First-principles data

r²SCAN predicts that the (10-11) surface of Y2Pd4Sn (R-3m) (11.6 Å film) has a near-Fermi-level density of states (DOS, window half-width ≈ 0.2 eV) of 0.504 states/eV per atom.

r²SCAN gives the (100) surface plane of Ag-Al compound AgAl (P4/nmm) (7.1 Å thick film) (remark: doubtful) a near-Fermi-level density of states (DOS, window half-width ≈ 0.2 eV) of 0.319 states/eV per atom.

GGA-PBEsol predicts that the (100) surface plane of Fe-Ni compound Fe2Ni5 (C2/m) (15.0 Å thick film) has a near-Fermi-level density of states (DOS, window half-width ≈ 0.2 eV) of 1.115 states/eV per atom, a spin polarisation near the Fermi level of -67.56 % and a maximum spin magnetic moment on a single atom of 2.722 Bohr magnetons.

r²SCAN gives the Er-Ga compound ErGa (Cmcm) a near-Fermi-level density of states (DOS, window half-width ≈ 0.2 eV) of 1.756 states/eV per atom, an average Fermi velocity of 1.238 10⁵ m/s, a spin polarisation near the Fermi level of -59.04 % and a maximum spin magnetic moment on a single atom of 3.009 Bohr magnetons. As measured, it has an ordered moment of 8.7 μB (for Er, 3 K, high-resolution neutron powder diffraction).

HSE predicts that the (110) surface plane of Ta-Nb-Mn compound TaNb2Mn3 (P4/mmm) (6.4 Å thick film) has a near-Fermi-level density of states (DOS, window half-width ≈ 0.2 eV) of 0.509 states/eV per atom, a spin polarisation near the Fermi level of -20.81 % and a maximum spin magnetic moment on a single atom of 3.635 Bohr magnetons.

GGA-PBEsol predicts that the (110) surface plane of Cr-Mn-Ni compound CrMn2Ni (P4/mmm) (8.2 Å thick film) (remark: doubtful) has a near-Fermi-level density of states (DOS, window half-width ≈ 0.2 eV) of 0.731 states/eV per atom, a spin polarisation near the Fermi level of -28.66 % and a maximum spin magnetic moment on a single atom of 3.108 Bohr magnetons.

GGA-PBEsol predicts that the (100) surface plane of Nb-W-Mo compound Nb2W2Mo3 (C2/m) (9.9 Å thick film) has a near-Fermi-level density of states (DOS, window half-width ≈ 0.2 eV) of 0.824 states/eV per atom.

GGA-PBEsol gives the (311) surface of Au (Im-3m) (6.4 Å film) a near-Fermi-level density of states (DOS, window half-width ≈ 0.2 eV) of 0.311 states/eV per atom.